First-principles data

Al3PAs2 (Imm2) by SevenNet-l3i5 (machine-learned potential) => volume 22.5 Å³/atom
ordered In₀.₆Al₀.₄As₀.₆Sb₀.₄ (R3m) by PET-OMat-S (machine-learned potential) => formation energy -0.20 eV/atom
SnGeO2 (P4mm) by rVV10 => hole mass (harmonic mean over directions) 1.298 m_e
ordered CuScS₁.₅Se₀.₅ (C2), [100] axis strained by -3%, remaining dimensions unchanged by GGA-PBEsol (remark: doubtful) => uniaxial stress, positive in tension -2.494 GPa
Zr2AlC MAX phase (P63/mmc), -1% uniaxial strain along [0001] by GGA-PBEsol => volume 16.9 Å³/atom
L10 NiPt, ferromagnetic (100) sheets with alternating magnetization by GGA-PBE (remark: doubtful: it includes the strain energy of another functional's geometry) => energy relative to the ferromagnetic start 48.40 meV per Ni atom
magnesium oxide (P4₂/mnm) by PET-OMat-S (machine-learned potential) => volume 12.8 Å³/atom; vs expt.: MgO (Fm-3m): volume 9.34 Å³/atom (diffraction)
Cd4MnSe5 (R3m), at 4 GPa by GGA-PBEsol (remark: doubtful: the average over energy may be far from the value at the Fermi level itself, and can even change the other way) => density of states within about 0.2 eV of the Fermi level 0.019 states/eV per atom
wurtzite beryllium oxide, +2% strain applied along the [112̄0] axis by GW (G0W0 from PBE) => calculated band gap 10.20 eV; vs expt.: unstrained BeO (wurtzite, P63mc): band gap 10.5 eV (approximate value)
HfSnO₄ (I4₁/a), pressure: 12 GPa by MS2 => mean electron effective mass 0.39 m_e
WNbO₄ (Pmmm) by CHGNet 0.3.0 (machine-learned potential) (remark: doubtful: it relaxed to a cell whose proportions differ from the given one's by over 8%; without LO-TO splitting) => highest zone-center phonon frequency 508 cm-1
cuprous oxide (Pn3̄m), +1% strain applied along the [110] axis by GGA-PBEsol => density 6.196 g/cm³, mean distance to the nearest neighbour 1.840 Å, shortest distance from O to its first shell of neighbours 1.839 Å, longest distance from O to its first shell of neighbours 1.840 Å, mean transverse strain -0.494 %; vs expt.: unstrained Cu2O (Pn-3m): density 6 g/cm³ (293 to 298 K)
NaLaHfSnO6 (F-43m) by GGA-PBE (remark: doubtful) => hole mass (harmonic mean over directions) 1.458 m_e
CaCd₂ZnO₄ (P3m1) by GGA-PBEsol => mean electron effective mass 0.13 m_e
Cd₃B₂Pb₃C₂ (P6̄m2), in the Cd₃B₂Sn₃C₂ lattice by revPBE => density of states within about 0.2 eV of the Fermi level 0.381 states/eV per atom
BeCd₂MgSe₄ (Pmm2) by DFT-LDA => mean electron effective mass 0.13 m_e
face-centered cubic titanium by GGA-PBEsol => volume 16.7 Å³/atom; vs expt.: Ti (P63/mmc): volume 17.64 Å³/atom (diffraction)
ordered Si₀.₅Ge₀.₂Sn₀.₃ (R3m) by PET-OMAD-S (machine-learned potential) => volume 24.4 Å³/atom
SbNbS₄ (P6̄m2), +2% (0001) biaxial strain, out-of-plane dimension fixed by PBE+D3(BJ) (remark: without LO-TO splitting) => highest zone-center phonon frequency 360 cm-1
ordered Hf₀.₅Ti₀.₅WSi₄ (Amm2) by r²SCAN (remark: doubtful: it includes the strain energy of another functional's geometry) => formation energy -0.18 eV/atom
HfGeSi₄N₈ (F4̄3m) by PET-MAD-S 1.6+D3(BJ) (machine-learned potential) => volume 9.2 Å³/atom
Ti₂SnO₆ (C2), biaxially strained by +1% in the (001) plane by GLLB-SC => calculated band gap 6.28 eV
ordered Ca₀.₅Sr₀.₅TiO₃ (Amm2) by PBE0 => calculated smallest direct gap 4.650 eV
NaNiVO4 (Cmcm) by rev-vdW-DF2 => largest spin moment on one atom 1.511 μB
ZrTiO4 (I-4m2), -1% biaxial strain in the (001) plane by GGA-PBE => calculated band gap 2.28 eV; vs expt.: unstrained ZrTiO4 (alloy, Pbcn): band gap 3.65 eV (diffuse reflectance at room temperature)
InTe (Fm-3m), at 2 GPa by GGA-PBEsol => volume 27.9 Å³/atom; vs expt.: InTe (Fm-3m) at ambient pressure: volume 29.22 Å³/atom (diffraction)
Mg5ZnO6 (C2/m), +2% biaxial strain in the (001) plane by GGA-PBE => calculated band gap 3.15 eV
germanium carbide (Cm) by GGA-PBE => mean distance from the Ge site to its first shell of neighbours 2.211 Å
PdCuSnBi (P3m1) by WC (remark: doubtful: it includes the strain energy of another functional's geometry) => formation energy -0.21 eV/atom
GdLaPd₄ (F4̄3m), biaxially strained by +2% in the (001) plane by PET-OMat-S (machine-learned potential) => volume 20.1 Å³/atom
B2 AlCo (Pm3̄m) by GGA-PBEsol (remark: doubtful: the average over energy may be far from the value at the Fermi level itself, and can even change the other way) => density of states within about 0.2 eV of the Fermi level 0.500 states/eV per atom
TeSi₃O₈ (C2) by MACE-MPA-0 (machine-learned potential) => lowest optical phonon at the zone centre (negative if imaginary) -43.47 cm⁻¹